Calculated properties

- triclinic ordered Al₀.₅In₀.₂₅Ga₀.₂₅Se₀.₅S₀.₅ (#1): PET-OMat-S+D3(BJ) (machine-learned potential) (remark: doubtful: it relaxed to a cell whose proportions differ from the given one's by over 8%) shear modulus (Hill average) 14.02 GPa, Young's modulus (Hill average) 34.75 GPa, highest zone-centre vibration of the computed cell 420.0 cm⁻¹, energy relative to the Cm order with 0% unlike pairs -4.388 meV/atom, Poisson's ratio (Hill average) 0.239
- tetragonal Al5 Nb1 Ti2 (#139): r2SCAN+rVV10 (remark: doubtful: it includes the strain energy of another functional's geometry) formation energy -0.44 eV/atom
- ScPt2Hg (P4/mmm): HSE (remark: doubtful: it includes the strain energy of another functional's geometry) formation energy -0.83 eV/atom
- tetragonal Cr1 Sn2 (#140): SevenNet-0 (machine-learned potential) volume 19.8 Å³/atom; vs measured: Cr1 Sn2 (Fddd): volume = 19.68 Å³/atom (diffraction)